{"formula": "Y2C(0001) deposited on Mg(0001)", "xc": "r2SCAN+rVV10", "work of separation per unit area [J/m²]": 1.70, "closest atomic contact across the interface [Å]": 3.22, "work function difference (Y2C minus Mg) [eV]": 0.108}
{"formula": "NaCl(110) deposited on P(010)", "xc": "r2SCAN+rVV10", "work of separation per unit area [J/m²]": 0.252, "closest atomic contact across the interface [Å]": 3.19, "interfacial dipole energy [eV]": 0.0978}
{"formula": "Cr7VSc4B8C4", "sg": "Amm2", "xc": "DFT (r2SCAN)", "B_0 [GPa]": 194}
{"formula": "CuBC4N4", "sg": "P-43m", "xc": "DFT (r2SCAN)", "cell volume per atom [Å³/atom]": 15.6}
{"formula": "Hf4Zr2O11", "sg": "P-1", "xc": "DFT (r2SCAN)", "formation energy [eV/atom]": -3.62}
{"formula": "In(001) deposited on ZnGa2S4(100)", "xc": "r2SCAN+rVV10", "closest atomic contact across the interface [Å]": 2.63, "interfacial dipole energy [eV]": -1.38}
{"formula": "WSe2(0001) deposited on Ta2O5(100)", "xc": "r2SCAN+rVV10", "work of separation per unit area [J/m²]": 0.400, "closest atomic contact across the interface [Å]": 3.08, "interfacial dipole energy [eV]": -0.145}
{"formula": "SnSe2/HfSeS heterobilayer", "xc": "r2SCAN+rVV10 with HSE06 band edges", "E_c(SnSe2) - E_c(HfSeS) [eV]": -0.328}
{"formula": "Sc3InN(111) deposited on AlN(0001)B, coincidence cell 2", "xc": "r2SCAN+rVV10", "closest atomic contact across the interface [Å]": 1.95, "interfacial dipole energy [eV]": 0.894}
{"formula": "Ga0.9375Al0.0625As/Ga0.5Al0.5As grown on GaAs(001)", "xc": "HSE06 + spin-orbit coupling", "E_c(Ga0.5Al0.5As) - E_c(Ga0.9375Al0.0625As) [eV]": 0.330, "E_v(Ga0.9375Al0.0625As) - E_v(Ga0.5Al0.5As) [eV]": 0.253, "calculated E_g(Ga0.9375Al0.0625As) [eV]": 1.37, "calculated E_g(Ga0.5Al0.5As) [eV]": 1.96}
{"formula": "zinc-blende ZnS", "sg": "F-43m", "xc": "DFT (r2SCAN)", "shear modulus [GPa]": 36, "Young's modulus [GPa]": 93, "experiment": "shear modulus 32.3 GPa (sphalerite), Young's modulus 74.5 GPa (Cleartran grade)"}
{"formula": "γ-nitrogen (N)", "xc": "hybrid DFT (HSE06)", "calculated band-gap energy [eV]": 9.08, "experiment": "N2 (Pa-3): optical gap 8.5 eV (film, 6 K, VUV absorption)"}
{"formula": "Zn2Ni4Si", "sg": "P4/mmm", "xc": "DFT (r2SCAN)", "density ρ [g cm⁻³]": 7.88, "E_compound − E_competing phases [meV/atom]": 93, "cohesive energy (E_coh) [eV/atom]": 4.02, "DOS at the Fermi level [per eV per atom]": 0.25}
{"formula": "Au(100) deposited on BP(100)", "xc": "r2SCAN+rVV10", "closest atomic contact across the interface [Å]": 2.20, "interfacial dipole energy [eV]": -0.159}
{"formula": "monolayer WSSe (Se side down) on Sb(0001)", "xc": "r2SCAN+rVV10", "ideal work of separation (unrelaxed) [J/m²]": 0.251, "interfacial separation d_int [Å]": 3.59, "work function Φ of the contact [eV]": 4.18, "vacuum level (VL) shift due to the added sheet [eV]": 0.625}
{"formula": "F-43m ZnTe(111)A on P-3m1 CaMg2As2(0001), fit 3", "xc": "r2SCAN+rVV10", "work of separation per unit area [J/m²]": 0.957, "closest atomic contact across the interface [Å]": 2.60, "interfacial dipole energy [eV]": 0.774}
{"formula": "SrF2(110)/ZnAl2O4(110)", "xc": "r2SCAN+rVV10 with HSE06 band edges", "E_v(SrF2) - E_v(ZnAl2O4) [eV]": -1.91, "E_c(SrF2) - E_c(ZnAl2O4) [eV]": 1.12}
{"formula": "BaTiSi3O9(0001) deposited on hexagonal MoS2(0001)", "xc": "r2SCAN+rVV10", "work of separation per unit area [J/m²]": 0.334, "closest atomic contact across the interface [Å]": 3.04, "interfacial dipole energy [eV]": 0.178}
{"formula": "NaCl(100) deposited on tetragonal BaTiO3(100)", "xc": "r2SCAN+rVV10", "work of separation per unit area [J/m²]": 1.13, "closest atomic contact across the interface [Å]": 2.50, "interfacial dipole energy [eV]": -0.0876}
{"formula": "Mg3CuLiS4", "sg": "R3m", "xc": "DFT (r2SCAN)", "formation energy [eV/atom]": -1.38}
{"formula": "Al3Ru4Ta", "sg": "Im-3m", "case": "compare: mixture", "xc": "RPBE", "volume V from the Hammer–Hansen–Nørskov functional (RPBE) [Å³/atom]": 14.41, "ΔE_f (RPBE) [eV/atom]": -0.666}
{"formula": "Ti3Se4(10-10) deposited on SrF2(111)", "xc": "r2SCAN+rVV10", "remark": "this method failed a lab check: work of separation", "work of separation per unit area [J/m²]": 0.655}
{"formula": "Fm-3m NaF(100) on R-3m RbLuSe2(10-14)", "xc": "r2SCAN+rVV10", "work of separation per unit area [J/m²]": 0.451, "closest atomic contact across the interface [Å]": 2.22, "interfacial dipole energy [eV]": -1.61}
{"formula": "Ga0.625In0.375As/In0.8125Al0.1875As0.0625P0.9375 grown on Ga0.625In0.375As(001)", "xc": "HSE06 + spin-orbit coupling", "E_c(In0.8125Al0.1875As0.0625P0.9375) - E_c(Ga0.625In0.375As) [eV]": 0.484, "E_v(Ga0.625In0.375As) - E_v(In0.8125Al0.1875As0.0625P0.9375) [eV]": 0.523, "calculated E_g(Ga0.625In0.375As) [eV]": 0.743, "calculated E_g(In0.8125Al0.1875As0.0625P0.9375) [eV]": 1.75}